crystal & symmetry & system & theory & remark & calculated band gap [eV] & measured \\
\hline
trigonal Hf$_{3}$SSe$_{2}$Te$_{3}$ & P3m1 & (0001) plane strained biaxially by -4.5% & MN12-SX & - & 0.00 & - \\
trigonal BaSi$_{2}$ & - & (10$\bar{1}$0) plane strained biaxially by +0.75% & DFT (r2SCAN) & - & 0.00 & unstrained BaSi2 (phase not stated): band gap 1.3 eV (approximate value) \\
PbN3Cl & P21/m & +1.6% uniaxial strain along [001] & hybrid DFT (HSE06) & - & 3.83 & - \\
monoclinic ZrWSe$_{4}$ & P2/m & - & vdW-DF3-opt2 & - & 0.00 & - \\
trigonal ZrPd$_{2}$O$_{6}$ & P$\bar{3}$1m & -1% uniaxial deformation along [1$\bar{1}$00] & hybrid DFT (HSE06) & doubtful: the k-points may have missed a band edge, or a crossing of bands & 2.75 & - \\
trigonal CdTiSeO$_{6}$ & P312 & - & B1WC & - & 3.01 & - \\
tetragonal Fr$_{2}$NbSeCl$_{5}$ & I4mm & +3% uniaxial deformation along [001] & TASK & - & 2.42 & - \\
tetragonal AgAlTe$_{2}$ & P4$_{2}$/m & - & r2SCAN0 & - & 3.60 & AgAlTe2 (I-42d): band gap 2.27 eV (300 K, room-temperature measurement quoted from Tell et al.) \\
TaNiGa & F-43m & +2% biaxial strain in the (001) plane, other dimensions held & hybrid DFT (HSE06) & - & 0.37 & - \\
tetragonal BaAg$_{2}$Si$_{2}$ & I4/mmm & (110) plane strained biaxially by +2% & DFT (PBEsol) & - & 0.00 & - \\
orthorhombic CuSn$_{4}$ & Ccce & +2% uniaxial deformation along [010] & HISS & - & 0.00 & - \\
triclinic K$_{4}$NiSb$_{2}$S$_{8}$ & P$\bar{1}$ & - & hybrid DFT (HSE06) & - & 2.81 & - \\
orthorhombic Rb$_{3}$K$_{3}$Te$_{2}$F$_{2}$ & Fmmm & - & hybrid DFT (HSE06) & - & 3.07 & - \\
monoclinic TiPt$_{2}$S$_{2}$Se$_{4}$ & C2/m & - & HSE06+D3(BJ) & - & 0.52 & - \\
monoclinic PdTeO$_{3}$ & P2$_{1}$/m & (001) plane strained biaxially by +1% & GW (G0W0@r2SCAN) & - & 1.91 & - \\
SbInSe3 & R3c & - & HSE12s & - & 1.47 & SbInSe3 (Pnma): band gap 0.92 eV (optical measurement) \\
orthorhombic NiCuAl & Cmcm & (010) plane strained biaxially by -2.4% & hybrid DFT (HSE06) & - & 0.00 & - \\
tetragonal BeMgCd$_{2}$Se$_{4}$ & P$\bar{4}$2m & - & hybrid DFT (HSE06) & - & 2.48 & - \\
orthorhombic InZn & Pmmn & - & hybrid DFT (HSE06) & - & 0.00 & - \\
monoclinic NbMoSi$_{4}$ & C2/m & at 3 gigapascals & hybrid DFT (HSE06) & - & 0.00 & - \\
trigonal LiNbO$_{3}$ & - & - & PBEsol+DMFT & - & 4.90 & band gap 4.0 eV (trigonal) \\
tetragonal Cu$_{2}$CdTiS$_{4}$ & I$\bar{4}$2m & - & DFT (PBEsol) & - & 0.67 & - \\
orthorhombic LiC & Immm & - & WC & - & 3.00 & - \\
tetragonal HfNb$_{2}$Ru$_{3}$ & P4/mmm & - & DFT (PBEsol) & - & 0.00 & - \\
hexagonal TaB$_{2}$ & - & - & HSEsol & - & 0.00 & band gap 0 eV (metallic, no gap) \\
MgScIrSi & F-43m & - & DFT (PBEsol) & - & 0.80 & - \\
monoclinic SnF$_{2}$ & C2/m & - & evGW@r2SCAN & - & 4.19 & - \\
rhombohedral CdGaAsSe & R3m & - & hybrid DFT (HSE06) & - & 0.94 & - \\
trigonal CsZnBiF$_{6}$ & P312 & (10$\bar{1}$0) plane strained biaxially by -0.5% & GW (G0W0@HSE06) & - & 7.85 & - \\
rhombohedral MgGeN$_{2}$ & R3m & - & hybrid DFT (HSE06) & - & 1.52 & MgGeN2 (Pna21): band gap 4.28 eV (film, optical transmittance) \\
rhombohedral Y$_{2}$Ru$_{3}$Ni & R$\bar{3}$m & keeping the Sc$_{2}$Ru$_{3}$Ni lattice & DFT (LDA) & - & 0.00 & - \\
tetragonal CaIr$_{2}$Al$_{3}$ & P4/mmm & - & TM & - & 0.00 & - \\